{"formula": "holmium digallide (HoGa2)", "sg": "Fd-3m", "xc": "PBEsol", "remark": "doubtful: the cells may be in different spin or electronic states, so their differences needn't come from the stated change", "volume [Å³/atom]": 18.7, "experimental value": "HoGa2 (P6/mmm): volume 20.51 Å³/atom (diffraction)"}
{"formula": "MoWCoNi", "sg": "P4/nmm", "case": "m/n superlattice, m = 1, n = 1", "xc": "SevenNet-l3i5 (machine-learned potential)", "volume [Å³/atom]": 13.3}